{"formula": "Al3As2Ga2P3", "sg": "R3m, no. 160", "xc": "DFT (LDA)", "calculated band gap [eV]": 1.2}
{"formula": "Be3SeTe3Zn", "sg": "Pm, no. 6", "case": "(100)-plane biaxial strain: -2%", "xc": "DFT-HSE06", "calculated band gap [eV]": 2.1}
{"formula": "RbBaSb", "sg": "F-43m", "xc": "SCAN0", "calculated band gap [eV]": 2.3}
{"formula": "Ag2GaInSe4", "sg": "I-4, no. 82", "xc": "DFT-HSE06", "calculated band gap [eV]": 1.2, "lab value": "AgGa0.5In0.5Se2 (alloy, I-42d): band gap 1.4 eV (optical transmission edge)"}
{"formula": "Cs3Pd2RbSe3Te", "sg": "P1, no. 1", "xc": "DFT-HSE06", "calculated band gap [eV]": 1.7}
{"formula": "AlGa2N2P", "sg": "P3m1, no. 156", "case": "(11-20)-plane biaxial strain: -2%", "xc": "DFT-HSE06", "calculated band gap [eV]": 0.0}
{"formula": "TaCoSn", "sg": "F-43m", "case": "on the lattice of VCoSn", "xc": "DD-RSH-CAM", "calculated band gap [eV]": 1.3}
{"formula": "GaKS3", "sg": "Cmc2_1, no. 36", "xc": "DFT-r2SCAN", "calculated band gap [eV]": 1.2}
{"formula": "NbMoN", "sg": "P4/nmm", "xc": "BLYP", "calculated band gap [eV]": 0.0}
{"formula": "InNSr", "sg": "P4/nmm, no. 129", "xc": "optB86b-vdW", "calculated band gap [eV]": 0.0}
{"formula": "AsN3Y4", "sg": "Pm-3m, no. 221", "xc": "DFT-HSE06", "calculated band gap [eV]": 0.2}
{"formula": "NV3", "sg": "P6_322, no. 182", "case": "fixed Fe3N cell", "xc": "rMS-RPBEl", "calculated band gap [eV]": 0.0, "lab value": "unstrained NV3 (phase not stated): band gap 0 eV (metallic, no gap)"}
{"formula": "Ag3Al4Au", "sg": "I4mm, no. 107", "xc": "DFT-PBEsol", "calculated band gap [eV]": 0.0}
{"formula": "OScSe2Y", "sg": "P4/nmm, no. 129", "xc": "DFT-HSE06", "calculated band gap [eV]": 0.5}
{"formula": "Br2CdCl2K2", "sg": "C2/m, no. 12", "xc": "PBEsol+D3", "calculated band gap [eV]": 3.1}
{"formula": "O2Zn", "sg": "Pa-3, no. 205", "case": "(110)-plane biaxial strain: +0.5%", "xc": "DFT-HSE06", "calculated band gap [eV]": 4.4, "lab value": "O2Zn (Pa-3): band gap 4.6 eV (nanostructure, optical absorption)"}